PBE gives Fe3Mo3ZrGe6 in #35 (remark: not the ground state) a net spin moment of 0.54 μB/atom. PBE predicts that V7Ta3Si6 in #189 has a net spin moment of 0.00 μB/atom. PBE predicts that Sn2HgMn2 in #64 has a net spin moment of 0.00 μB/atom. MS2 gives CoFe in Cmmm (at 8 GPa) a net spin moment of 2.22 μB/atom. Experiment gives CoFe (CuZn type, Pm-3m) at ambient pressure a saturation moment per atom of 2.35 μB (0 K, ordered state). PBE+U gives CrGdGe3 in #194 a net spin moment of 1.14 μB/atom. PBEsol gives Pt2Fe5Cu in #65 a net spin moment of 1.83 μB/atom. PBE predicts that Co3Mn in #123 ((001) in-plane biaxial strain of +2%) has a net spin moment of 2.12 μB/atom. As measured, unstrained Co0.75Mn0.25 (alloy, Fm-3m) has a saturation moment per atom of 0.5 μB (magnetisation). AM05 gives barium monoferrite (Fe2BaS4) ((001) in-plane biaxial strain of +0.8%) a net spin moment of 0.00 μB/atom.